V5S4 (I4/m): calculated and measured properties

Lattice constant c
- lab: 3.224 Å (diffraction)
- calculated, r²SCAN: 3.168 Å
- calculated, GGA-PBEsol: 3.116 Å

Lattice constant a
- lab: 8.988 Å (diffraction)
- calculated, GGA-PBEsol: 8.857 Å
- calculated, r²SCAN: 8.93 Å

Volume
- lab: 14.47 Å³/atom (diffraction)
- calculated, vdW-DF3-opt1: 13.75 Å³/atom
- calculated, PET-MAD-S 1.6 (machine-learned potential): 14.05 Å³/atom
- calculated, DFT-LDA: 13.24 Å³/atom
- calculated, PET-OMAD-S (machine-learned potential): 13.59 Å³/atom
- calculated, HSE: 13.65 Å³/atom
- calculated, GGA-PBEsol: 13.58 Å³/atom
- calculated, PET-OMat-S (machine-learned potential): 14.16 Å³/atom
- calculated, MACE-MPA-0 (machine-learned potential): 14.06 Å³/atom
- calculated, r2SCAN+rVV10: 13.9 Å³/atom
- calculated, GGA-PBE: 14.15 Å³/atom
- calculated, r2SCAN+D3(BJ)-ATM: 13.84 Å³/atom
- calculated, r²SCAN: 14.05 Å³/atom